First-principles data

With HSE06+D3, we obtain for 1T-zirconium disulfide (space group No. 164) (remark: without LO-TO splitting) a highest phonon wavenumber at q = 0 (without LO–TO splitting) of 346 cm^-1. As measured, it has a highest zone-centre phonon of 335 cm⁻¹ (Raman at room temperature).
Calculations on bromellite (beryllium oxide) with DFT-LDA (remark: the highest polar mode's) yield a Γ-point TO mode frequency of 758 cm^-1. Experimentally, it has a zone-centre TO phonon of 21.1 THz, or 704 cm⁻¹.
Calculations on Pr2Te4O11 (space group C2/c) with optB88-vdW yield a lattice parameter a of 12.793 Å, a unit cell dimension b of 5.277 Å, a unit-cell parameter c of 16.443 Å and a beta of 106.28 degrees.
Calculations on Cs1 La1 O12 P4 (space group No. 4) with r2SCAN+D3 yield an E_f of -2.7 eV per atom.
Calculations on CsCl-type rhodium aluminide with r2SCAN meta-GGA yield a volume of 13 A^3/atom.
With PBE0, we obtain for Ba2ZnV2O8 (barium zinc vanadium oxide) (space group No. 14) a computed electronic band gap of 6.0 eV.
With B3LYP, we obtain for CsDyZnTe3 (cesium dysprosium zinc telluride) (space group No. 63) (remark: 4f levels left out) a computed electronic band gap of 2.6 eV. When it is measured, the band gap is 2.12 eV (orthorhombic, approximate).
Calculations on C15 ScNi2 with r2SCANh yield a spin magnetic moment of Sc of 0.17 μB and a spin magnetic moment of Ni of 0.15 μB.